{"compound": "c-ZrO2", "method": "r2SCAN", "mean atomic volume [Å³/atom]": 11.0, "observed": "volume 11.34 Å³/atom (diffraction)"}
{"compound": "Ge", "method": "vdW-DF-cx", "mean atomic volume [Å³/atom]": 22.9, "observed": "volume 22.64 Å³/atom (298 K, diffraction)"}
{"compound": "Y2Pt2Cu", "space_group": "Immm", "method": "optB88-vdW", "mean atomic volume [Å³/atom]": 20.3}
{"compound": "BeO", "space_group": "P6_3/m", "method": "PET-OMAD-S (machine-learned potential)", "mean atomic volume [Å³/atom]": 8.1, "observed": "BeO (P63mc): volume 6.90 Å³/atom (diffraction)"}
{"compound": "Mg2SO", "space_group": "Cmmm", "method": "LDA", "mean atomic volume [Å³/atom]": 16.8}
{"compound": "Ta2GeP", "space_group": "Pc", "method": "MACE-MPA-0 (machine-learned potential)", "mean atomic volume [Å³/atom]": 16.6}
{"compound": "A15 Nb3In", "system": "-1% biaxial strain in the (110) plane", "method": "PBEsol", "mean atomic volume [Å³/atom]": 18.2, "observed": "unstrained Nb3In (Pm-3n): volume 18.64 Å³/atom (diffraction)"}
{"compound": "VTa2NbC4", "space_group": "P4/mmm", "method": "r2SCAN", "mean atomic volume [Å³/atom]": 10.7}
{"compound": "HfSi", "space_group": "Fm-3m", "method": "PBEsol", "mean atomic volume [Å³/atom]": 18.6, "observed": "HfSi (Pnma): volume 16.97 Å³/atom (diffraction)"}
{"compound": "SrMgZn2", "space_group": "Amm2", "method": "r2SCAN", "mean atomic volume [Å³/atom]": 24.9}
{"compound": "Ta2RuCN2", "space_group": "Pm", "method": "r2SCAN", "mean atomic volume [Å³/atom]": 11.5}
{"compound": "BaAuSn3", "space_group": "I4mm", "method": "PBEsol", "mean atomic volume [Å³/atom]": 27.8, "observed": "volume 27.75 Å³/atom (293 K, diffraction)"}